DFT results

[SevenNet-l3i5 (machine-learned potential)] PdPtH6 [R-3]: cell volume per atom = 8.7 A^3/atom
[DFT (r2SCAN)] SrCaCd2 [Amm2, no. 38]: cell volume per atom = 32.7 A^3/atom
[DFT (r2SCAN)] Pb3ZnSTe3 [R3m, no. 160]: cell volume per atom = 36.6 A^3/atom
[optB86b-vdW] TiVGe [Ima2]: cell volume per atom = 15.1 A^3/atom
[PET-OMAD-S (machine-learned potential)] BaS2 [I4/mcm, no. 140], +1.5% biaxial strain in the (001) plane: cell volume per atom = 27.1 A^3/atom; vs experimental value: unstrained BaS2 (C2/c): volume = 29.04 Å³/atom (diffraction)
[hybrid DFT (HSE06)] Mg3Ru2Ag [P4/mmm]: cell volume per atom = 16.4 A^3/atom
[DFT (r2SCAN)] CaYZn2 [Fm-3m]: cell volume per atom = 23.1 A^3/atom
[DFT-PBEsol] Ti4ZrV3Ge4 [I-42m]: cell volume per atom = 15.5 A^3/atom